Cd2OTe (Pnma) by SOGGA -> mean atomic volume 22.0 Å³/atom
Al2B3N5 (I-4m2), at 10 GPa by hybrid DFT (HSE06) -> mean atomic volume 7.3 Å³/atom
InB3As4 (R3m), at 10 GPa by GFN1-xTB (tight binding) -> mean atomic volume 14.2 Å³/atom
ordered Mg0.5Cd0.25Zn0.25Te (Pmm2) by vdW-DF3-opt1 -> mean atomic volume 32.3 Å³/atom
chromium diboride (R-3m) by BEEF-vdW -> mean atomic volume 7.8 Å³/atom; vs lab value: CrB2 (P6/mmm): volume = 7.82 Å³/atom (diffraction)
Zn2SbBr (P-4m2) by DFT (PBEsol) -> mean atomic volume 27.6 Å³/atom
Ta3Mo3Pt2 (R32) by DFT (PBEsol) -> mean atomic volume 16.1 Å³/atom
Y8Ru2CoNi (P422) by MS0 -> mean atomic volume 24.2 Å³/atom
rhombohedral Sb2Te3 (R-3m), +0.8% uniaxial strain along [1-100] by SCAN+rVV10 -> mean atomic volume 32.4 Å³/atom; vs lab value: unstrained Sb2Te3 (R-3m): volume = 31.97 Å³/atom (302 K, diffraction)
CV2 (P-3m1), +3% uniaxial strain along [0001] by DFT (LDA) -> mean atomic volume 10.6 Å³/atom; vs lab value: unstrained CV2 (Pbcn): volume = 10.99 Å³/atom (diffraction)
Ag3SeF2 (Immm) by hybrid DFT (HSE06) -> mean atomic volume 17.2 Å³/atom
Cu2SnGeTe4 (I-42m) by MACE-MPA-0 (machine-learned potential) -> mean atomic volume 31.9 Å³/atom